crystal & space group & system & theory & remark & result & experiment \\
\hline
Mn$_{3}$Co$_{3}$GaGe & P4mm & uniaxial [001] strain of +1% & GGA-PBEsol & - & N(E) within ~0.2 eV of E$_{F}$ 0.904 states/eV per atom; spin polarization around the Fermi energy 4.08 %; largest local spin magnetic moment μ$_{spin}$ 2.231 μB; ΔE vs. the undeformed cell 0.148 meV per atom; uniaxial stress (tension positive) 0.402 GPa & - \\
silver indium telluride & R-3m & - & GGA-PBEsol & - & N(E) within ~0.2 eV of E$_{F}$ 0.541 states/eV per atom; ⟨v$_{F}$⟩ 6.409 10⁵ m/s; free-carrier plasma energy averaged over all directions 5.239 eV; ab-plane unscreened plasma frequency 5.212 eV; Drude plasma energy ħω_p along the c axis 5.293 eV; (ρλ)_avg over directions 13.28 10⁻¹⁶ Ω m² & - \\
fcc silver & - & - & GGA-PBEsol & - & N(E) within ~0.2 eV of E$_{F}$ 0.263 states/eV per atom; ⟨v$_{F}$⟩ 14.19 10⁵ m/s; free-carrier plasma energy averaged over all directions 9.225 eV; (ρλ)_avg over directions 8.323 10⁻¹⁶ Ω m²; relative energy vs. the P63/mmc polymorph -0.32 meV per atom & plasma energy = 9.12 eV (Drude model) \\
face-centered cubic nickel & - & - & revTPSS & - & N(E) within ~0.2 eV of E$_{F}$ 1.461 states/eV per atom; ⟨v$_{F}$⟩ 3.100 10⁵ m/s; spin polarization around the Fermi energy -77.57 %; largest local spin magnetic moment μ$_{spin}$ 0.670 μB & ordered moment = 0.62 μB (for Ni, neutron scattering) \\
Fe$_{3}$PtPd$_{2}$ & P4/mmm & - & GGA-PBEsol & - & N(E) within ~0.2 eV of E$_{F}$ 0.670 states/eV per atom; spin polarization around the Fermi energy -53.34 %; largest local spin magnetic moment μ$_{spin}$ 2.932 μB & - \\
Sc$_{2}$CO & R-3m & (0001) biaxial strain, ε = -0.8% & LDA (VWN) & - & N(E) within ~0.2 eV of E$_{F}$ 0.093 states/eV per atom & - \\
CoNiCu$_{2}$ & P3m1 & (0001) biaxial strain, ε = -1% & LDA & - & N(E) within ~0.2 eV of E$_{F}$ 0.928 states/eV per atom; ⟨v$_{F}$⟩ 3.164 10⁵ m/s; spin polarization around the Fermi energy -63.70 %; largest local spin magnetic moment μ$_{spin}$ 1.679 μB & - \\
silver fluoride & Fm-3m & same cell size and shape as NaF & GGA-PBE & doubtful & N(E) within ~0.2 eV of E$_{F}$ 0.245 states/eV per atom & - \\
Ti$_{2}$Al$_{3}$ & R-3m & - & GGA-PBEsol & - & N(E) within ~0.2 eV of E$_{F}$ 1.025 states/eV per atom; free-carrier plasma energy averaged over all directions 4.616 eV; ab-plane unscreened plasma frequency 5.173 eV; Drude plasma energy ħω_p along the c axis 3.225 eV; (ρλ)_avg over directions 8.746 10⁻¹⁶ Ω m²; ρλ figure of merit for basal-plane transport 7.278 10⁻¹⁶ Ω m² & - \\
B20 manganese monosilicide & - & (001) biaxial strain, ε = -1.6% & GGA-PBE & - & N(E) within ~0.2 eV of E$_{F}$ 0.630 states/eV per atom; spin polarization around the Fermi energy -43.02 %; largest local spin magnetic moment μ$_{spin}$ 0.981 μB & unstrained MnSi (B20, P213): ordered moment = 0.4 μB (for Mn, approximate, low-temperature helical phase) \\
Zr$_{2}$Cr$_{2}$WRe & C2/m & - & WC & - & N(E) within ~0.2 eV of E$_{F}$ 0.597 states/eV per atom & - \\
Ti$_{2}$Ni$_{2}$GeSi$_{3}$ & Pm & uniaxial [100] strain of +2% & GGA-PBE & - & N(E) within ~0.2 eV of E$_{F}$ 0.622 states/eV per atom; ΔE vs. the undeformed cell 2.695 meV per atom; uniaxial stress (tension positive) 3.282 GPa & - \\
TaGeSi & P3212 & -1% biaxial strain in the (11-20) plane & GGA-PBE & - & N(E) within ~0.2 eV of E$_{F}$ 0.368 states/eV per atom; ΔE vs. the undeformed cell 4.018 meV per atom; half-trace of the in-plane stress tensor (compression negative) -4.309 GPa & - \\
BaFeCoAs$_{2}$ & I-4m2 & (100) biaxial strain, ε = -2.4% & GGA-PBE & - & N(E) within ~0.2 eV of E$_{F}$ 0.571 states/eV per atom; ΔE vs. the undeformed cell 11.64 meV per atom; half-trace of the in-plane stress tensor (compression negative) -3.928 GPa & - \\
TaW & Cmmm & - & GGA-PBEsol & - & N(E) within ~0.2 eV of E$_{F}$ 0.710 states/eV per atom; ⟨v$_{F}$⟩ 6.705 10⁵ m/s & - \\
Ni$_{4}$GeSi$_{3}$ & Pm & - & r²SCAN & - & N(E) within ~0.2 eV of E$_{F}$ 0.248 states/eV per atom & - \\
A15 Nb$_{3}$Si & - & - & r²SCAN & - & N(E) within ~0.2 eV of E$_{F}$ 1.264 states/eV per atom & - \\
Pb2NbSnO6 & P4/mmm & - & GGA-PBEsol & - & N(E) within ~0.2 eV of E$_{F}$ 0.301 states/eV per atom & - \\
IrAl$_{2}$ & Fm-3m & - & WC & - & N(E) within ~0.2 eV of E$_{F}$ 0.419 states/eV per atom; ⟨v$_{F}$⟩ 8.449 10⁵ m/s & - \\
Sn2Al & I4/mmm & -4.5% uniaxial strain along [110], other dimensions held & GGA-PBE & - & N(E) within ~0.2 eV of E$_{F}$ 0.526 states/eV per atom; uniaxial stress (tension positive) -3.021 GPa & - \\
Pb2CGe & P-4m2 & - & PBE+D3(BJ) & - & N(E) within ~0.2 eV of E$_{F}$ 0.286 states/eV per atom & - \\
cubic CaNbO$_{3}$ & - & - & GGA-PBEsol & - & N(E) within ~0.2 eV of E$_{F}$ 0.240 states/eV per atom & - \\
Ge$_{5}$SiC$_{2}$ & R3m & +2% biaxial strain parallel to (0001), zero out-of-plane strain & GGA-PBEsol & doubtful & N(E) within ~0.2 eV of E$_{F}$ 0.080 states/eV per atom & - \\
L11 NiCu & - & - & LDA & doubtful & N(E) within ~0.2 eV of E$_{F}$ 0.845 states/eV per atom & - \\
D022 VNi3 & I4/mmm & +1% uniaxial strain along [001] & LDA & - & N(E) within ~0.2 eV of E$_{F}$ 0.668 states/eV per atom; ⟨v$_{F}$⟩ 2.741 10⁵ m/s & - \\
YAu$_{2}$Tl & Fm-3m & P = 0.5 GPa & revTPSS & - & N(E) within ~0.2 eV of E$_{F}$ 0.429 states/eV per atom; ⟨v$_{F}$⟩ 8.616 10⁵ m/s & - \\
Ti$_{4}$Mo$_{2}$CN & P-3m1 & P = 2 GPa & LDA & - & N(E) within ~0.2 eV of E$_{F}$ 0.909 states/eV per atom & - \\
TiNb2N3 & P-3m1 & - & GGA-PBEsol & - & N(E) within ~0.2 eV of E$_{F}$ 0.446 states/eV per atom & - \\
PdAuSn8 & C222 & - & GGA-PBEsol & doubtful & N(E) within ~0.2 eV of E$_{F}$ 0.442 states/eV per atom & - \\
germanium & - & nanosheet & GGA-PBE & - & N(E) within ~0.2 eV of E$_{F}$ 0.120 states/eV per atom & - \\
TiWN2 & P-6m2 & - & GGA-PBEsol & doubtful: the average over energy may be far from the value at the Fermi level itself, and can even change the other way & N(E) within ~0.2 eV of E$_{F}$ 0.466 states/eV per atom & - \\
CoPtSi2 & P21 & +1.5% biaxial strain in the (010) plane & MS2 & - & N(E) within ~0.2 eV of E$_{F}$ 0.375 states/eV per atom & - \\